r²SCAN run on Cr3SiTe3 (space group Cm) finished: volume per atom = 22.4 Å³ per atom
r²SCAN run on MgSb2O6 (space group P42/mnm) finished: enthalpy of formation = -1.95 eV/atom; vs measured: formation enthalpy -1743 kJ/mol (bystromite (tetragonal), powder, 298.15 K, high-temperature oxide melt solution calorimetry)
r²SCAN+U+rVV10 run on FeO(OH) (space group R3m) finished: mass per unit volume = 3.98 g/cc, energy relative to competing phases = 57 meV/atom; vs measured: FeO(OH) (goethite, Pnma): density 4.37 g/cm³
r²SCAN run on TaNb2C3 (space group C2/m) finished: enthalpy of formation = -0.66 eV/atom